First-principles data

crystal  space group  method  cell volume per atom [Å³ per atom]  experiment
paraelectric LiNbO$_3$  -  PBEsol  10.6  volume 10.29 Å³/atom (diffraction)
SnSiC$_2$  R3m  r2SCAN  13.7  -